First-principles data

formula  symmetry  system  method  remark  result  expt.
Mn4Se3Te  Pmm2  -3.6% uniaxial strain along [100]  MACE-MPA-0 (machine-learned potential)  -  volume 20.7 Å³ per atom  -
RuRh3Co2  C2/m, no. 12  (001) in-plane biaxial strain of -1.2%  PBEsol  -  a-axis lattice constant 4.485 angstrom; b-axis length 7.739 angstrom; c-axis length 4.493 angstrom; calculated density 11.90 g/cc; average nearest-neighbor distance 2.548 angstrom; shortest center-to-vertex distance in the Ru coordination polyhedron 2.558 angstrom  -
TaNbC  P3m1, no. 156  (0001) in-plane biaxial strain of +0.75%  PET-MAD-S 1.6 (machine-learned potential)  -  volume 14.1 Å³ per atom  -
ordered In0.5Ga0.5S  -  two-dimensional structure, -1.5% in-plane uniaxial strain perpendicular to the shortest lattice vector  PBE  -  calculated energy gap 2.06 eV  -
LuAlN2  P4/mmm, no. 123  lattice fixed to that of GaAlN2  PBEsol  -  average nearest-neighbor distance 2.070 angstrom; average nearest-neighbor distance at the 6-coordinate Lu site 2.070 angstrom  -
cubic GeTe  Fm-3m, no. 225  -  PBEsol  -  volume 25.7 Å³ per atom  volume = 27.27 Å³/atom (diffraction)
Ag5CdSn2  Pmm2  +1% uniaxial strain along [100]  PBEsol  -  DOS near EF (about ±0.2 eV) 0.257 states/eV per atom; elastic strain energy 0.401 meV/atom; applied uniaxial stress (σ > 0 for tension) 0.549 GPa  -
Al2PSb  R3m  -0.8% biaxial strain in the (0001) plane  PBE  -  volume 25.1 Å³ per atom  -
HfNb2WN2  P4mm, no. 99  -  PBEsol  -  DOS near EF (about ±0.2 eV) 0.742 states/eV per atom; ħω_p (directional average) 4.611 eV; ωp (basal plane) 5.340 eV; Drude ħω_p (c-axis component) 2.602 eV; ρ0λ averaged over transport directions 9.594 10⁻¹⁶ Ω m²; in-plane ρλ product 7.270 10⁻¹⁶ Ω m²  -
ordered Mg0.25Zn0.75O  I-42m, no. 121  (001) in-plane biaxial strain of +1.2%  PET-OMAD-S (machine-learned potential)  -  volume 11.9 Å³ per atom  -
Sc3YGa2N6  Cm, no. 8  -  PBE  -  calculated smallest direct gap 2.012 eV  -
perovskite CsCdF3  -  +2% (001) biaxial strain, out-of-plane dimension fixed  r2SCAN  -  lowest Γ-point phonon frequency excluding acoustic modes (imaginary reported as negative) 75.54 cm^-1  -
Pb3S2Se  I4/mmm, no. 139  -  PBE  -  a-axis lattice constant 4.301 angstrom; c-axis length 18.23 angstrom; calculated density 7.532 g/cc; average nearest-neighbor distance 2.995 angstrom  -
GaB2N3  Fmm2, no. 42  -  r²SCAN+rVV10  -  orientationally averaged effective hole mass (harmonic average) 1.094 m₀  -
alpha-BiB3O6  -  (100) in-plane biaxial strain of +0.75%  PET-MAD-S 1.6 (machine-learned potential)  doubtful: it relaxed to a cell whose proportions differ from the given one's by over 8%  elastic strain energy 0.282 meV/atom; average in-plane stress (tensile positive) 0.527 GPa  -
Na6AsPSe8  P-4, no. 81  (001) in-plane biaxial strain of -1.5%  PBEsol  -  volume 23.6 Å³ per atom  -
CoGe2  Cmce, no. 64  (001) in-plane biaxial strain of +1%  r2SCAN  -  DOS near EF (about ±0.4 eV) 0.383 states/eV per atom; elastic strain energy 2.430 meV/atom; average in-plane stress (tensile positive) 2.814 GPa  -
PtBrCl  Cc  +1.5% biaxial strain in the (010) plane, other dimensions held  rev-vdW-DF2  -  orientationally averaged effective hole mass (harmonic average) 1.763 m₀; elastic strain energy 1.705 meV/atom; average in-plane stress (tensile positive) 0.872 GPa  -
PdNi2  Immm, no. 71  ε_[001] = +0.75%, uniaxial  MACE-MPA-0 (machine-learned potential)  -  elastic strain energy 0.313 meV/atom; applied uniaxial stress (σ > 0 for tension) 1.037 GPa  -
TiNbRuCo  P4mm, no. 99  -  PET-OMat-S (machine-learned potential)  -  lowest Γ-point phonon frequency excluding acoustic modes (imaginary reported as negative) 139.5 cm^-1  -
Bi2TiWO8  C2, no. 5  -  PET-MAD-S 1.6 (machine-learned potential)  -  lowest Γ-point phonon frequency excluding acoustic modes (imaginary reported as negative) 62.47 cm^-1  -
SnTiS4  P3m1  on the lattice of SnGeS4  PBE  -  CBM effective mass 0.86 m₀  -
HfGe2SiO8  Pm, no. 6  lattice fixed to that of HfTi2SiO8  r2SCAN  -  calculated energy gap 2.15 eV  -
KCrP2S7  C2, no. 5  -  HSE06  -  calculated energy gap 2.94 eV  -